With GFN1-xTB (tight binding), we obtain for ZrTi3O8 [Cmmm, No. 65] (+4.5% [100]/[010] shear strain) (remark: doubtful) an electron effective mass m* of 1.64 m_e. Calculations on hcp Sn (under an applied pressure of 1.5 GPa) with PBE (remark: without LO-TO splitting) yield an ω_max(Γ) of 108 1/cm. In the lab, Sn (β-Sn, I41/amd) at ambient pressure shows a highest zone-centre phonon of 132.5 cm⁻¹ (Γ5 mode, neutron scattering). With LDA, we obtain for rock salt SnSe an atomic volume of 25.7 Å³ per atom. In the lab, it shows a volume of 27.27 Å³/atom (diffraction). Calculations on orthorhombic perovskite BaPbO3 (+0.8% biaxial strain parallel to (001)) with PBE yield a calculated Eg of 0.18 eV. Calculations on a sheet of SnBiSbTe4 (+3% biaxial strain in its plane) with GLLB-SC yield a directional harmonic mean hole mass ⟨1/mh*⟩⁻¹ of 0.509 m_e. Calculations on Ti4VN5 [R-3m] (+2.25% biaxial strain in the (11-20) plane) with GFN1-xTB (tight binding) yield an atomic volume of 8.9 Å³ per atom. With GLLB-SC, we obtain for GeBiSb3Te7 [P3m1] a directional harmonic mean hole mass ⟨1/mh*⟩⁻¹ of 0.050 m_e. With WC, we obtain for Ta2CN [P4/nmm, No. 129] a density of electronic states g(E) within roughly 0.2 eV on either side of the Fermi level of 0.344 states/eV per atom. With PBE, we obtain for luzonite-type In3GaAs4 [P-43m, No. 215] (remark: doubtful: it includes the strain energy of another functional's geometry) a ΔHf of -0.25 eV/atom. With PBE+D3(BJ), we obtain for Ga2SeS [P63mc] (-1% biaxial strain in the (0001) plane) a directional harmonic mean hole mass ⟨1/mh*⟩⁻¹ of 0.341 m_e, a total energy per atom referenced to zero strain of 2.023 meV atom⁻¹ and a mean biaxial stress (tension positive) of -1.276 GPa. With SCAN, we obtain for CrB-type CuZr (remark: doubtful: it includes the strain energy of another functional's geometry) a ΔHf of -0.19 eV/atom. Calculations on CsCo2As2 [I4/mmm, No. 139] with r²SCAN yield a lattice parameter along the a axis of 3.783 Å, a c-axis length of 15.05 Å, a density of 6.176 g/cm^3 and an average nearest-neighbour interatomic distance of 2.560 Å. Calculations on Mg2Sn2S3Se [Cm, No. 8] with SevenNet-l3i5 (machine-learned potential) yield a GH of 18.82 GPa, a VRH Young's modulus of 47.26 GPa, a Poisson's ratio νH in the Hill approximation of 0.255, a longitudinal wave velocity of the polycrystalline aggregate of 3.684 km/s, a polycrystalline transverse sound velocity of 2.112 km/s and a Debye temperature from elastic constants of 246.8 K. With HSE06+D3(BJ)-ATM, we obtain for HgZn3S3Te [Cm, No. 8] (uniaxial strain ∥ [001]: +1.5%) a calculated Eg of 0.85 eV. With AM05, we obtain for CaCdPb [P-62m] a density of electronic states g(E) within roughly 0.2 eV on either side of the Fermi level of 0.200 states/eV per atom. Calculations on La2FeScO6 [P4/mmm, No. 123] (under an applied pressure of 5 GPa) with PBEsol yield a density of electronic states g(E) within roughly 0.2 eV on either side of the Fermi level of 0.379 states/eV per atom and a spin polarisation of the electronic states near the Fermi level of -77.80 %.